Computed values

1. Ti3Mo3Ir2 (R32): DFT (LDA) average volume per atom 14.7 Å^3/atom
2. Be(N3)Br (P21/c, no. 14): DFT-r2SCAN average volume per atom 17.2 Å^3/atom
3. cadmium indium selenide (I-42m, no. 121): DFT-HSE06 average volume per atom 29.4 Å^3/atom
4. Cs2CaGeBr6 (P63mc, no. 186): r2SCAN+rVV10 average volume per atom 35.2 Å^3/atom
5. KBaAs (F-43m, no. 216): r2SCAN+rVV10 average volume per atom 38.9 Å^3/atom
6. Ce3Pt3Sb4 (I-43d, no. 220): DFT-r2SCAN average volume per atom 23.8 Å^3/atom
7. YScGe2 (Amm2, no. 38): DFT-r2SCAN average volume per atom 21.0 Å^3/atom
8. KCu2NbS4 (Ama2, no. 40): DFT-r2SCAN average volume per atom 23.6 Å^3/atom
9. KPtGe (Pnma, no. 62): DFT-r2SCAN average volume per atom 21.1 Å^3/atom
10. bismuth telluride chloride (P63mc, no. 186): vdW-DF3-opt2 average volume per atom 32.7 Å^3/atom
11. orthorhombic perovskite TbRhO3: DFT-r2SCAN average volume per atom 11.5 Å^3/atom; vs lab value: volume = 11.51 Å³/atom (294 K, diffraction)
12. Li5MgSi2 (P-4m2): DFT-r2SCAN average volume per atom 15.3 Å^3/atom
13. Ti2ReGa (Fm-3m, no. 225): DFT-r2SCAN average volume per atom 15.2 Å^3/atom
14. Sb4Br3 (P-1): r2SCAN+D4 average volume per atom 36.5 Å^3/atom
15. NbRh2B2 (Cc): DFT-r2SCAN average volume per atom 11.3 Å^3/atom
16. BiAl2Se4 (P4/nnc): r2SCAN+rVV10 average volume per atom 27.0 Å^3/atom